First-principles data

## trigonal MgZn$_{2}$Te$_{3}$ (space group P3m1)
MACE-MPA-0 (machine-learned potential) results
volume: 31.4 Å^3/atom

## monoclinic LaAu$_{3}$GeAl (space group P2/m)
RPBE results
volume: 21.3 Å^3/atom

## Cd2SeTe (space group R3m)
SCAN results
volume: 31.4 Å^3/atom

## TiReSe4 (space group P21/m)
optB88-vdW results
volume: 22.1 Å^3/atom

## SnSi4C5 (space group P3m1)
PET-OMAD-S (machine-learned potential) results
volume: 11.4 Å^3/atom

## cubic Ba$_{2}$ZrSnO$_{6}$ (space group Fm-3m), pressure: 6 GPa
rigid-ion Morse (force field) results
volume: 13.9 Å^3/atom

## hexagonal SrAuBi (space group P6$_{3}$/mmc), +1% biaxial strain parallel to (10-10)
SevenNet-l3i5 (machine-learned potential) results
volume: 31.4 Å^3/atom
measured: unstrained SrAuBi (P63/mmc): volume 28.80 Å³/atom (diffraction)

## monoclinic GeSSe (space group P2$_{1}$/m)
PBE+D3(BJ) results
volume: 20.8 Å^3/atom

## Ni (space group Fm-3m), spins alternating (111) planes
PBE results
volume: 10.8 Å^3/atom
measured: Ni (Fm-3m): volume 10.94 Å³/atom (293 K, diffraction)

## TaVCo6 (space group P-6m2), at 4 GPa
r2SCAN results
volume: 11.0 Å^3/atom

## trigonal selenium
r2SCAN+D3(BJ) results
volume: 27.0 Å^3/atom
measured: volume 27.10 Å³/atom (diffraction)

## 2H-copper scandium oxide (space group P6$_{3}$/mmc), -1% biaxial strain parallel to (0001)
rigid-ion Morse (force field) results
volume: 12.5 Å^3/atom
measured: unstrained CuScO2 (P63/mmc): volume 12.78 Å³/atom (200 K, diffraction)